{"formula": "B2AsN", "sg": "P-4m2", "xc": "r2SCAN+D4", "mean atomic volume [Å^3/atom]": 9.5}
{"formula": "Ga3AlSb2P2", "sg": "Cmm2", "xc": "r2SCAN meta-GGA", "calculated lowest direct band-gap energy E_dir [eV]": 0.641}
{"formula": "Ba2LaRuO6", "sg": "P-1", "case": "at a pressure of 8 GPa", "xc": "AM05", "remark": "not the ground state", "calculated E_gap [eV]": 0.00}
{"formula": "SrTa2Si2C", "sg": "P4/mmm", "xc": "r2SCAN meta-GGA", "density of states within about 0.2 eV of the Fermi energy [states/eV per atom]": 0.366, "orientationally averaged unscreened plasma frequency [eV]": 2.465, "free-carrier plasma energy in the ab plane [eV]": 2.712, "ħω_p,c [eV]": 1.878, "bulk resistivity × MFP, directional mean [10⁻¹⁶ Ω m²]": 32.31, "ab-plane ρ × λ [10⁻¹⁶ Ω m²]": 26.11}
{"formula": "LaInAl2N4", "sg": "I-4", "xc": "r2SCAN meta-GGA", "mean atomic volume [Å^3/atom]": 13.8}
{"formula": "B19 MoIr", "case": "(001) plane strained biaxially by +2%", "xc": "HSE06 hybrid DFT", "remark": "doubtful: differences from other cells or methods may come from unequal k-meshes, smearings or other settings; without LO-TO splitting", "highest phonon wavenumber at q = 0 (without LO–TO splitting) [cm-1]": 219}
{"formula": "FeCr2S4", "sg": "C2/m", "case": "-0.8% biaxial strain in the (001) plane", "xc": "r2SCAN meta-GGA", "cell parameter a [Å]": 11.57, "unit-cell parameter b [Å]": 3.142, "length of lattice vector c [Å]": 5.703, "crystallographic density D_x [g/cm^3]": 5.106, "average nearest-neighbor distance [Å]": 2.235, "min. S–1NN distance [Å]": 2.214, "observed": "FeCr2S4 (C2/m): a = 12.84, b = 3.44, c = 5.94 Å (X-ray diffraction, on the paper's own axes); unstrained FeCr2S4 (zolenskyite, C2/m): density 4.09 g/cm³"}
{"formula": "K2NaLiS2", "sg": "P-4m2", "xc": "PET-MAD-S 1.6 (machine-learned potential)", "incompressibility [GPa]": 28}